Simulation summary

Crystal	Symmetry	Case	observed	Method	Result
CsAuTe	-	(001) film, about 14 Å thick, with Na for the outermost Cs	-	PBEsol	calculated minimum direct band gap 0.876 eV
CaMgF4	C2/c	(001) facet, 7.8 Å film	-	GAM	calculated minimum direct band gap 6.083 eV
CdSnO3	P21/m	(010) facet, 11.4 Å film	bulk CdSnO3 (Pnma): optical gap 3.0 eV (at an unstated temperature)	HSEsol	calculated minimum direct band gap 2.288 eV
CoS2Cl2	C2/m	-	-	HSE06	calculated minimum direct band gap 1.671 eV
SrB2C2	P4/mbm	(100) facet, 5.4 Å film	-	PBEsol	calculated minimum direct band gap 1.601 eV
BAs	-	(110)-oriented film, about 12 Å thick	-	HSE06	calculated minimum direct band gap 2.026 eV
GeO2	Pnma	(100) facet, 4.8 Å film	bulk GeO2 (rutile, P42/mnm): band gap 4.68 eV (10 K, optical absorption)	GW (G₀W₀@r²SCAN)	calculated minimum direct band gap 6.199 eV
In2Ga3PSb4	R3m	(11-20) surface, 4.3 Å film	-	HSE12s+SOC	calculated minimum direct band gap 1.850 eV
Al2BAs3	I-4m2	(100) facet, 9.4 Å film	-	N12-SX	calculated minimum direct band gap 1.332 eV
CuC2NH2Br	P-1	two-dimensional crystal, 2 layers	-	TASK	calculated minimum direct band gap 1.270 eV
Cd4HgS4Se	Imm2	(010) facet, 8.3 Å film	-	HISS	calculated minimum direct band gap 2.305 eV
ZnHfN2	P3m1	(11-20) facet, 4.8 Å film	-	HSE12	calculated minimum direct band gap 3.255 eV
tetragonal AgTaO3	-	(101) facet, 9.6 Å film	-	r2SCAN	calculated minimum direct band gap 2.566 eV
CaSn2O3	Pnma	two-dimensional crystal, 2 layers	-	HSE06+D3	calculated minimum direct band gap 2.497 eV
LiAg3Cl4	I-42m	(100) surface, 14.5 Å film	-	HSE06	calculated minimum direct band gap 3.384 eV
Ba5Bi2O2	C2/m	(010) facet, 5.5 Å film	-	HSE06	calculated minimum direct band gap 0.209 eV
CsIF	I4/mmm	(110) surface, 9.3 Å film	-	HSE12	calculated minimum direct band gap 3.727 eV
Li4SSe	P4/mmm	(101) facet, 6.7 Å film	-	PBEsol	calculated minimum direct band gap 3.269 eV
Ba2MgSeO6	Fm-3m	(110) surface, 11.2 Å film	-	SOGGA	calculated minimum direct band gap 1.039 eV
FeAl3	P42/mnm	(001) facet, 15.7 Å film	-	HSEsol	calculated minimum direct band gap 0.596 eV
Pt2S3Se	P21/m	two-dimensional crystal, 1 layer	-	sX-LDA	calculated minimum direct band gap 1.895 eV
LaLuO3	R-3	(0001) facet, 10.2 Å film	LaLuO3 (Pnma): optical gap 5.6 eV (at an unstated temperature, on a single crystal)	HSE12s	calculated minimum direct band gap 3.173 eV
beta-BaZrF6	-	(110) facet, 9.5 Å film	-	BEEF-vdW	calculated minimum direct band gap 6.420 eV
Y2O2BrI	P4mm	two-dimensional crystal, 1 layer	-	HSE06+D3	calculated minimum direct band gap 4.949 eV; directionally averaged hole effective mass (harmonic mean) 0.461 m0